DFT results

compound & space group & system & theory & remark & result & experiment \\
\hline
Cd$_{3}$SiO$_{5}$ & P4/nmm, #129 & - & PBE & - & lattice parameter a 6.924 Å; unit cell dimension c 5.075 Å; crystallographic density D$_{x}$ 6.079 g/cc; mean nearest-neighbour (NN) spacing 1.921 Å & a = 6.835, c = 4.954 Å (X-ray diffraction) \\
LuYLa$_{2}$O$_{6}$ & P3m1, #156 & (0001)-plane biaxial strain: -1% & PBE & doubtful & direction-averaged hole mass m$_{h}$ (harmonic mean) 1.756 m₀ & - \\
Cd2Zn3S3Te2 & R3m & +1% biaxial strain in the (11-20) plane, other dimensions held & Stillinger-Weber (force field) & - & energy difference ΔE with respect to the unstrained lattice 2.740 meV per atom; average in-plane normal stress (+ tensile, − compressive) 1.687 GPa & - \\
HfGeO4 & P21/c & - & MACE-MPA-0 (machine-learned potential) & - & lowest zone-center optical phonon frequency (negative if imaginary) 70.07 cm^-1 & - \\